Calculated properties

At the a Pourbaix diagram (PBE, with tabulated energies of ions and oxides) level, Pb(OH)I (Pnma) (pH: 5 9, window: concentration) shows a maximum Pourbaix decomposition energy over pH 5 to 9 and 0.6 to 1 V of 0.05 eV atom⁻¹, a maximum percentage of non-O, non-H atoms lost to dissolution or gas evolution over pH 5 to 9 and potentials of 0.6 to 1 V of 100 %, a volume of O-bearing solid decomposition products relative to the original material where it is least stable (pH 5 to 9, 0.6 to 1 V) of 0.0 and a log₁₀ S<sub>max</sub> (solubility S in mol kg⁻¹, pH 5 to 9, E = 0.6 to 1 V) of -4.0.
According to r2SCAN+rVV10, NaInS<sub>2</sub> (R-3m) has a decomposition energy for release of solid S of 1.69 eV per S atom and a mass fraction released as S in the first step of 19.1 %.
According to r2SCAN+U+rVV10, Fe2CrBr6 (Pnnm) has a calculated band gap of 1.2 eV.
According to DFT (r2SCAN), LiV<sub>2</sub>B<sub>6</sub> (P6/mmm) has a calculated band gap of 0.0 eV.
According to hybrid DFT (HSE06), Mn<sub>2</sub>O<sub>3</sub> (R-3) has a bandgap calculated with the HSE06 hybrid functional of 2.33 eV. Experimentally, Mn2O3 (ζ, perovskite, P-1) has a band gap of 0.45 eV (direct).
At the r2SCAN+rVV10 level, Mn3(NH3)S3 (P21/m) shows a ΔH<sub>f</sub> of -0.8 eV atom⁻¹.
At the PBE+U level, Mn<sub>4</sub>F<sub>15</sub> (C2) shows a ΔH<sub>f</sub> of -2.5 eV atom⁻¹.
At the DFT-PBE level, Gd<sub>3</sub>CrS<sub>6</sub> (C2/m) shows a calculated E<sub>g</sub>^dir of 0.92 eV.
According to hybrid DFT (HSE06), LuInS<sub>2</sub> (R-3m) has a calculated band gap of 1.2 eV.
According to r2SCAN+rVV10, Ba<sub>2</sub>HfS<sub>4</sub> (I4/mmm) has a calculated density of 5.06 g/cc, an E<sub>hull</sub> (compound itself excluded from the hull) of 1 meV atom⁻¹ and a cohesive energy of 5.61 eV atom⁻¹.
According to hybrid DFT (HSE06), LiMgF<sub>3</sub> (R3c) has a V/N of 10 Å³ per atom.
According to DFT-PBEsol, NaLiTa<sub>2</sub>O<sub>6</sub> (Immm) has a calculated density of 7.26 g/cc.
According to hybrid DFT (HSE06), KNiAuF<sub>6</sub> (I-4m2) has a ΔH<sub>f</sub> of -1.9 eV atom⁻¹.
According to DFT (r2SCAN), MoCoOs2 (Cmcm) has a net magnetization of 0.0 μB/atom.
At the r2SCAN+rVV10 level, FeVOF<sub>6</sub> (Cmc2<sub>1</sub>) shows a site magnetic moment (max.) of 3.93 μB, a volume magnetization μ<sub>0M</sub> of 0.00 T and a lowest energy among non-FM spin configurations, referenced to FM of -151 meV per magnetic atom.
At the DFT (r2SCAN) level, LuRhBe (P6<sub>3</sub>/mmc) shows a V/N of 17 Å³ per atom.
At the the learned potential PET-MAD, at its own relaxed structure and not DFT's level, NaRuB2O6 (Pmn21, orthorhombic) shows a volume after relaxation with a machine learning potential of 12.21 Å³ per atom, an E<sub>f</sub> (MLIP energies, MLIP-relaxed geometries) of -1.922 eV atom⁻¹ and a machine-learned force field energy above the hull of competing phases at MLFF-optimised geometries of 89 meV atom⁻¹.
At the PBE+U+D3 level, Cr<sub>2</sub>SbAsO<sub>6</sub> (R3) shows a mean refractive index change per unit pressure of 45.58 10⁻³ per GPa, a maximum stress-optic coefficient of 51.6 per TPa, a maximum M<sub>2</sub> (longitudinal acoustic mode) of 162.76 10⁻¹⁵ s³/kg and a largest Brillouin scattering figure of merit n⁷p²/ρv of 1364.3 10⁻⁹ m² s/kg.
According to DFT (r2SCAN), Ca<sub>2</sub>NiOsO<sub>6</sub> (P2<sub>1</sub>/c) has a net magnetization of 0.0 μB/atom. As measured, Ca2NiOsO6 (P21/c) has a saturation moment per atom of 0.048 μB (powder, 5 K, SQUID hysteresis loop to 5 T).
At the hybrid DFT (HSE06) level, ZnSnSb<sub>2</sub> (I-42d) shows a calculated band gap of 0.5 eV. Experimentally, it has a band gap of 0.4 eV (chalcopyrite).
At the a fit to the RPA's screening (on r2SCAN's bands) level, In2Se2S (Cm) shows a reciprocal screening length of 1.23 Å⁻¹.
At the an optimally tuned hybrid (PBE-based, with a spin-orbit correction) level, BaHPO<sub>4</sub>·H<sub>2</sub>O (P2<sub>1</sub>) shows a calculated E<sub>g</sub>^dir − E<sub>g</sub> (optimally tuned hybrid) of 0.16 eV.
At the DFT (r2SCAN) level, MoMnB2 (Pmc21) shows a calculated density of 7.49 g/cc, a cohesive energy of 5.79 eV atom⁻¹ and an electronic DOS g(E<sub>F</sub>) of 0.27 per eV per atom.
At the r2SCAN+U level, K<sub>2</sub>V<sub>5</sub>O<sub>13</sub> (C2) shows a V/N of 19 Å³ per atom.
At the HSE06+D3 level, CuSe2Br (P21/c) shows a net magnetization of 0.0 μB/atom.
At the r2SCAN+rVV10 fit to orders, Monte Carlo level, NbVO<sub>4</sub> (I4<sub>1</sub>md) (transition: Curie) shows a T<sub>C</sub> from J<sub>ij</sub> fitted to energies of spin configurations of 120 K.
At the DFT (r2SCAN) level, Ti<sub>2</sub>CN (P4/mmm) (spin-restricted) shows a ΔH<sub>f</sub> of -1.5 eV atom⁻¹.
According to r2SCAN+rVV10, K2HgPb4 (I-42m) has a ΔH<sub>f</sub> of -0.1 eV atom⁻¹.
At the AFQMC on cohesion (against r2SCAN) level, LiPN<sub>2</sub> (I-42d) shows an AFQMC correction to the cohesive energy of 0.04 eV atom⁻¹.
According to DFT-PBE, CaMn3Fe3P4 (P-6m2) has a net magnetization of 0.5 μB/atom.
According to r2SCAN+D4, harmonic, GeTe (P6<sub>3</sub>/mmc) has a softest optical mode frequency at the Γ point (r2SCAN, negative for an unstable mode) of -101 cm-1, a r2SCAN wavenumber of the highest optical mode at Γ excluding the non-analytical term of 178 cm-1, a lowest cell-doubling phonon frequency (r2SCAN, negative if imaginary) of -83 cm-1, a largest imaginary phonon frequency (r2SCAN, given as negative, 0 if none) of -101 cm-1 and a maximum phonon energy ħω_max (r²SCAN) of 185 cm-1. As measured, GeTe (rhombohedral, R3m) has a highest zone-centre phonon of 140 cm⁻¹ (A1 mode, Raman).
At the DFT (r2SCAN) level, ScCrIr<sub>2</sub>B<sub>2</sub> (Cmmm) shows a V/N of 12 Å³ per atom.